Simulation summary

When Sr3AsClBr2 (P4/mmm) (-1% biaxial strain in the (001) plane) is calculated with LC-ωPBE, the calculated band-gap energy is 7.06 eV. When rhombohedral calcium molybdenum tungsten oxide Ca6MoWO12 (R-3) (uniaxial [11-20] strain of +2%) is calculated with DFT-r2SCAN, the calculated Eg^dir is 3.104 eV. We ran DFT-PBEsol on triclinic Cu2CdTiSeS3 (P1) and found that its formation energy from the elements is -0.66 eV atom⁻¹. When tetragonal chromium nitride CrN (I4/mmm) ((110)-plane biaxial strain: +1%) is calculated with DFT-r2SCAN, the V/N is 9.2 Å^3/atom. When unstrained CrN (Fm-3m) is measured, the volume is 8.92 Å³/atom (diffraction). When Li2ThBi2 (P-3m1) is calculated with LDA+SOC, the formation energy from the elements is -0.55 eV atom⁻¹. We ran PBEsol+DMFT on tetragonal Ti-Pt-Al compound TiPt2Al5 (I4/mmm) and found that its maximum dynamically screened moment of a d shell in the paramagnetic state is 0.117 μ_B, its max. instantaneous d moment is 1.635 μ_B and its effective mass enhancement is 1.073. We ran DFT-PBEsol on Na4TiVF10 (C2/m) and found that its V/N is 13.7 Å^3/atom. We ran DFT (LDA) on hexagonal Mg-Ag-Al compound Mg2AgAl (P63/mmc) (constrained to the Mg2CuAl lattice) and found that its DOS near EF (about ±0.2 eV) is 0.268 states/eV per atom.